AuCuO [Cmcm] by SOGGA11 -> volume 15.6 Å³ per atom
InMnRh$_2$ [P4/mmm] by GGA-PBEsol -> volume 14.8 Å³ per atom
A-gadolinium(III) oxide, (11-20) biaxial strain, ε = -1.6% by GGA-PBEsol -> volume 13.7 Å³ per atom; vs measured: unstrained Gd2O3 (Ia-3): volume 15.70 Å³/atom (diffraction)
FePtPd3Cu3 [Pmm2] by SevenNet-0 (machine-learned potential) -> volume 13.8 Å³ per atom
niobium diselenide [R3m] by rev-vdW-DF2 -> volume 21.5 Å³ per atom; vs measured: NbSe2 (P-6m2): volume 22.24 Å³/atom (diffraction)
N$_2$NbV [Pmm2] by GGA-PBEsol -> volume 9.5 Å³ per atom
Al$_3$Co$_2$Nb [P4/mmm] by SevenNet-0 (machine-learned potential) -> volume 13.4 Å³ per atom
TiMnSb [P4/nmm] by SevenNet-l3i5 (machine-learned potential) -> volume 18.2 Å³ per atom
germanium(IV) bromide [I-42m], pressurized to 6 GPa by HSE06+D3 -> volume 26.0 Å³ per atom; vs measured: GeBr4 (P21/c) at ambient pressure: volume 34.68 Å³/atom (93 K, diffraction)
Mg2In3MnS8 [R-3m], at 1.5 GPa by r²SCAN -> volume 21.3 Å³ per atom
SnSb4Se7 [P-3m1] by r2SCAN+rVV10 -> volume 27.1 Å³ per atom
HfO$_8$Ti$_2$V [C222] by r²SCAN -> volume 11.9 Å³ per atom
As$_2$NiSrTi [F222] by GGA-PBEsol -> volume 19.7 Å³ per atom
Ge$_2$RuV$_5$ [P-4m2] by GGA-PBEsol -> volume 12.9 Å³ per atom
beta-cristobalite-type germanium oxide [I-42d] by HSE -> volume 16.6 Å³ per atom; vs measured: GeO2 (P42/mnm): volume 9.21 Å³/atom (diffraction)
B$_4$Cr$_3$W [Pc] by PET-OMAD-S (machine-learned potential) -> volume 8.8 Å³ per atom
ordered Cd$_{0.2}$Hg$_{0.8}$Te [I-4] by Stillinger-Weber (force field) -> volume 33.8 Å³ per atom
cubic titanium(IV) sulfide, -0.8% [001] uniaxial strain by GGA-PBEsol -> volume 18.5 Å³ per atom; vs measured: unstrained TiS2 (C2/m): volume 39.12 Å³/atom (diffraction)
Zr2RuGe2 [P4/mbm], -1% uniaxial strain along [110] by r2SCAN+SOC -> volume 17.4 Å³ per atom
Al$_2$CoLu [Cmcm] by GGA-PBEsol -> volume 16.4 Å³ per atom
GeHfO$_6$Zr [I4mm] by MACE-MPA-0 (machine-learned potential) -> volume 10.6 Å³ per atom
strontium peroxide [I4/mmm], +1% [100] uniaxial strain by r2SCAN+SOC -> volume 14.0 Å³ per atom; vs measured: unstrained SrO2 (I4/mmm): volume 13.76 Å³/atom (diffraction)
As$_4$BeGeSiZn [C2], C2 configuration by GGA-PBEsol -> volume 20.5 Å³ per atom
MgSe$_2$Te$_3$Zn$_4$ [R3m], -2% [11-20] uniaxial strain by r²SCAN -> volume 26.8 Å³ per atom